Simulation summary

HSEsol gives monoclinic GdGa3O6 [#8] (on the lattice of InGa3O6) a net spin moment of 0.70 μB per atom. RPBE predicts that perovskite RbCoF3 has a net spin moment of 0.00 μB per atom. DFT-PBEsol gives cubic SrCaScIrO6 [#216] a net spin moment of 0.01 μB per atom. DFT-HSE06 predicts that B2 BeCo (remark: doubtful) has a net spin moment of 0.18 μB per atom. revPBE predicts that tetragonal Ru2Cu [#123] (on the lattice of Al2Cu) has a net spin moment of 0.41 μB per atom. DFT-PBE gives perovskite KNiF3 (-3% biaxial strain in the (001) plane) a net spin moment of 0.00 μB per atom. DFT-PBEsol gives CoAg [P-3m1] a net spin moment of 0.86 μB per atom. DFT-PBEsol gives tetragonal Mn3Pt [#115] (-0.75% biaxial strain in the (001) plane) a net spin moment of 0.00 μB per atom. HSEsol predicts that orthorhombic Cu2CoSnSe4 [#42] (at 4.5 GPa) has a net spin moment of 0.00 μB per atom. PBE+U predicts that orthorhombic Ti2TaVS8 [#35] has a net spin moment of 0.16 μB per atom. DFT-PBE predicts that tetragonal Gd2O2Te [#139] (on the lattice of La2O2Te) has a net spin moment of 2.80 μB per atom. DFT (LDA) gives orthorhombic VNbO4 [#51] (+3% uniaxial strain along [010], other dimensions held) a net spin moment of 0.27 μB per atom. LDA (VWN) gives orthorhombic Fe3Co [#65] (+1.5% uniaxial strain along [001]) a net spin moment of 2.05 μB per atom. In experiments on unstrained Fe3Co (phase not stated), the saturation moment per atom is 2.5 μB (approximate peak value of Fe-Co alloys near this composition). DFT-PBE predicts that FeIrMn2 [Fm-3m] (+1% uniaxial strain along [001]) has a net spin moment of 1.76 μB per atom. DFT-PBE predicts that Na2IrO3 [C2/m] (-3% biaxial strain in the (001) plane) has a net spin moment of 0.17 μB per atom. DFT-r2SCAN predicts that MoVTe4 [P-6m2] has a net spin moment of 0.17 μB per atom. PBE+U predicts that orthorhombic WVO3F2 [#63] has a net spin moment of 0.43 μB per atom. DFT (LDA) predicts that an ultrathin sheet of HfVSe4 has a net spin moment of 0.18 μB per atom. DFT-r2SCAN gives AlCo [R-3m] a net spin moment of 0.52 μB per atom. DFT-r2SCAN predicts that rhombohedral Cu3NiO3 [#167] has a net spin moment of 0.43 μB per atom. PBE+D3(BJ) gives trigonal VSnS4 [#156] (+1% biaxial strain in the (0001) plane, other dimensions held) a net spin moment of 0.17 μB per atom. RPBE predicts that orthorhombic Zn2MnGe2 [#44] has a net spin moment of 0.72 μB per atom. vdW-DF-cx gives trigonal VSbCl [#156] (on the lattice of TaSbCl) a net spin moment of 0.31 μB per atom. DFT (LDA) predicts that an ultrathin sheet of Ni2AsI has a net spin moment of 0.00 μB per atom. LDA (VWN) gives fct FePt (+1.5% biaxial strain in the (001) plane) a net spin moment of 1.61 μB per atom. As measured, unstrained FePt (P4/mmm) has a net moment of 1.7 μB/atom. optB88-vdW gives monoclinic NiMn3Te4 [#12] a net spin moment of 0.42 μB per atom. DFT-PBE gives cubic ZnMn2Se4 [#227] a net spin moment of 1.13 μB per atom. DFT-PBE predicts that tetragonal Fe2IrNi5 [#139] (at 16 GPa) has a net spin moment of 1.17 μB per atom. DFT-PBEsol gives MnWO4 [P2/c] (+1.5% biaxial strain in the (100) plane) a net spin moment of 0.83 μB per atom. DFT-PBE gives hexagonal Y2MoN2O2 [#187] (at 2.5 GPa) a net spin moment of 0.12 μB per atom. DFT-PBEsol predicts that tetragonal MnIrGa2 [#123] (+1% uniaxial strain along [100], other dimensions held) has a net spin moment of 0.58 μB per atom. DFT-PBE predicts that monoclinic Na2InCrO4 [#12] (+1.5% biaxial strain in the (001) plane, other dimensions held) has a net spin moment of 0.38 μB per atom.